First-principles data

orthorhombic K3TeCl (Pnma) by TASK → calculated band-gap energy 4.66 eV
trigonal YCuTe2 (P3m1) by HSE06 → calculated band-gap energy 1.19 eV [expt.: YCuTe2 (low-temperature trigonal, P-3m1): band gap 0.6 eV (ceramic)]
InAsS4 (I-4) by HSE06 → calculated band-gap energy 3.04 eV
monoclinic C4S2F12 (P2_1/c) by r²SCAN+D4 → calculated band-gap energy 4.52 eV
Y2CTe (R-3m) by HSE06 → calculated band-gap energy 0.00 eV
orthorhombic Sr3SnS4 (Pmmm) by HSE06 → calculated band-gap energy 2.01 eV
orthorhombic Ra2IrO5 (Pnma) by HSE06 → calculated band-gap energy 1.88 eV
monoclinic Sr2Al2SiO7 (P2_1) by HSE06 → calculated band-gap energy 5.98 eV [expt.: Sr2Al2SiO7 (tetragonal, P-421m): optical gap 5.72 eV (powder, host absorption edge, undoped, diffuse reflectance)]
C15 YIr2 by PBEsol → calculated band-gap energy 0.00 eV [expt.: band gap 0 eV (a metal, no gap)]
MgO by r²SCAN → calculated band-gap energy 5.69 eV [expt.: band gap 7.8 eV]
orthorhombic LiMnH3 (Pmmn) by r²SCAN → calculated band-gap energy 0.00 eV
trigonal SrAl2Ge2O8 (P-3) by HSE06 → calculated band-gap energy 5.73 eV
tetragonal Sr3SiO5 (P4/ncc), NSP calculation by r²SCAN+rVV10 → calculated band-gap energy 4.68 eV
orthorhombic Bi2Cu4O5 (Pnna) by HSE06 → calculated band-gap energy 2.16 eV
orthorhombic Y2Se3 (Fddd) by HSE06 → calculated band-gap energy 2.08 eV
monoclinic Sb3Se4 (C2/m) by vdW-DF-cx → calculated band-gap energy 0.00 eV
perovskite SrBiO3 by HSEsol → calculated band-gap energy 1.40 eV
orthorhombic Sc4TiNi5 (Cmmm) by r²SCAN → calculated band-gap energy 0.00 eV
MnP-type NiGe by r²SCAN → calculated band-gap energy 0.00 eV
tetragonal Os2Ge3 (P-4c2) by HSE06 → calculated band-gap energy 1.38 eV
kalsilite (KAlSiO4) (P63) by r²SCAN → calculated band-gap energy 5.23 eV
trigonal K2SnAs2Se6 (P-3) by HSE06 → calculated band-gap energy 1.35 eV
tetragonal Ra8Y4CuW3O24 (I4/mmm) by r²SCAN+U+rVV10 → calculated band-gap energy 1.55 eV
Ca3La(CN2)2F5 (Cm) by DD-RSH-CAM with spin-orbit coupling → calculated band-gap energy 7.14 eV